Simulation summary

HfO2 (Pca21), -3.6% biaxial strain in the (001) plane / GGA-PBEsol / volume 10.3 Å^3/atom [measured: unstrained HfO2 (P21/c): volume 11.53 Å³/atom (diffraction)]
HfGe3Si2N8 (Pm) / MACE-MPA-0 (machine-learned potential) / lowest ω_opt(Γ) (< 0 if imaginary) 62.98 cm-1